Computed values

At the r2SCAN+rVV10 level, GaSiO3 [P1] shows a shear modulus G of 24 GPa and an elastic modulus (E) of 57 GPa.
According to r2SCAN, Co₃B (tricobalt boride) [No. 62] has a net spin moment of 1.1 μ_B/atom. When Co3B (Pnma) is measured, the saturation moment per atom is 0.84 μB (printed per 3d atom).
At the r2SCAN level, Hf₃SiO₈ [No. 121] shows a cell volume per atom of 11 Å³/atom.
According to r2SCAN, CaSnO3 [Pnma] has a cell volume per atom of 12 Å³/atom. When CaSnO3 (Pnma) is measured, the volume is 12.42 Å³/atom (diffraction).
At the the study of doping limits (r2SCAN, against HSE06's band edges) level, RhSnTe [No. 61] shows an n-type pinning energy below the CBM of -0.63 eV and a p-type pinning energy relative to the VBM of -0.04 eV.
At the r2SCAN level, a neutral Zn vacancy in Ca2Pd7ZnP3 [I-4m2] (Zn-rich) shows a ΔEf of 2.5 eV.
According to r2SCAN, Er₂SbSe [No. 59] has a cell volume per atom of 26 Å³/atom.
According to r2SCAN, the (10-14) surface of Fe5Si [P-3m1] has a work function of 4.1 eV.
According to PBEsol, FeCo3B4 [Pm] has a shear modulus G of 158 GPa and an elastic modulus (E) of 407 GPa.
According to the study of a defect (r2SCAN, against HSE06's band edges, with one trapped carrier's self-interaction removed), the Pb_Bi defect in SmBi₂O₄Br [No. 123] has an energy of formation of the defect with the Fermi energy at the gap centre, in the growth limit that favours it of 0.34 eV.
At the r2SCAN0 level, NaCa₇(O₂)₈ [No. 1] (remark: the magnetic order is undecided) shows a net spin moment of 0.0 μ_B/atom.
According to HSE06, Cd₅Te₄Se [No. 156] has a calculated band gap of 1.2 eV. Measurements on Cd5Te4Se (alloy, F-43m) find a band gap of 1.43 eV (photoluminescence).
At the r2SCAN level, FeCoNi₂ [No. 123] shows a site magnetic moment (max.) of 3.04 μB, a magnetization of 1.60 T, an absolute value of the spin polarization at EF of 54 % and an energy by which FM order is favored over the best competing order of 127 meV per magnetic atom.
At the r2SCAN+U level, Sr16CdCo7Te8O48 [P-1] (remark: the magnetic order is undecided) shows a net spin moment of 0.0 μ_B/atom.
According to r2SCAN, MnIn₈Ga₇Al₁₆O₄₈ [No. 5] has a cell volume per atom of 12 Å³/atom.
According to PBEsol, L21 Mn₂VGe has a crystallographic density Dx of 8.42 g/cm^3, an energy relative to competing phases of -55 meV/atom and a Fermi-level density of states of 0.61 per eV per atom.